Volume, by material and method

CsK2Ho(PO4)2 (P-3m1). Calculations give 15.7 Å³/atom with r2SCAN and 15.39 Å³/atom with r2SCAN+rVV10. Experiment gives 16.04 Å³/atom (293 K, diffraction).

Ba3Ta2Se9 (P21/c). Calculations give 29.3 Å³/atom with PBE0, 29.36 Å³/atom with r2SCAN, 28.82 Å³/atom with r2SCAN+D4, 30.26 Å³/atom with BEEF-vdW, 29.75 Å³/atom with PBE, 27.61 Å³/atom with PBEsol, 32.09 Å³/atom with vdW-DF2 and 29.35 Å³/atom with HSE06. Measurements give 28.37 Å³/atom (273 K, diffraction).

NaMg3AlMo5O20 (P-1). Calculations give 13.63 Å³/atom with r2SCAN. In the lab it is 13.68 Å³/atom (diffraction).

UO2(IO3)2 (P21/c). Calculations give 16.26 Å³/atom with r2SCAN. Measurements give 16.17 Å³/atom (diffraction).

C6H9Cl3N2O5Sn (P-1). Calculations give 12.37 Å³/atom with r2SCAN+rVV10. Measurements give 12.87 Å³/atom (120 K, diffraction).

BiBr3 (C2/m). Calculations give 35.22 Å³/atom with PET-MAD-S 1.6+D3(BJ) (machine-learned potential), 36.22 Å³/atom with r2SCAN+D4, 35.95 Å³/atom with vdW-DF-cx, 31.11 Å³/atom with LDA, 34.17 Å³/atom with HSE06+D3, 34.69 Å³/atom with SevenNet-0+D3(BJ) (machine-learned potential), 35.56 Å³/atom with rev-vdW-DF2 and 39.01 Å³/atom with vdW-DF2. Experiment gives 36.37 Å³/atom (diffraction).

C4H10N2O2 (Pnma). Calculations give 9.274 Å³/atom with r2SCAN+D3(BJ), 9.396 Å³/atom with rVV10, 9.19 Å³/atom with r2SCAN+rVV10, 9.345 Å³/atom with r2SCAN+D4, 9.397 Å³/atom with HSE06+D3 and 9.631 Å³/atom with SevenNet-l3i5+D3(BJ) (machine-learned potential). Measurements give 10.03 Å³/atom (293 K, diffraction).

KCr(C2O4)2·2H2O (C2/m). Calculations give 11.71 Å³/atom with r2SCAN+U and 11.27 Å³/atom with r2SCAN+U+rVV10. Experiment gives 11.79 Å³/atom (298 K, diffraction).